Computed values

BiMoO₄ (space group No. 30), (010) surface, thickness t = 5.4 Å by DFT (PBEsol) (remark: doubtful) → work function 4.20 eV
AgAuS2 (space group C2/m), (010) surface, 3.6 Å film by HISS → computed band gap 0.00 eV
MnZrS3 (space group P21/m) by DFT (r2SCAN) → largest spin moment on one atom 4.367 μB
Cu₆Li₂Te₈TiZr (space group No. 216) by PET-MAD-S 1.6 (machine-learned potential) → formation energy -0.56 eV/atom
Pt₂ScZn (space group No. 139), neutral antisite scandium on the platinum sublattice, cell size N_atoms = 32 by DFT (r2SCAN) → density of states within about 0.4 eV of the Fermi level 0.348 states/eV per atom
Fe₃NbO₁₄Si₂Sr₃ (space group No. 150) by DFT (PBEsol) (remark: not the ground state) → largest spin moment on one atom 3.708 μB; vs lab value: ordered moment 3.87 μB (for Fe, 1.8 K, neutron powder diffraction)
B₂Mo₂V (space group No. 127), (101) surface, thickness t = 8.2 Å by hybrid DFT (HSE06) → work function 3.81 eV
AsSn₃Te₂ (space group No. 2) by hybrid DFT (HSE06) → density of states within about 0.4 eV of the Fermi level 0.373 states/eV per atom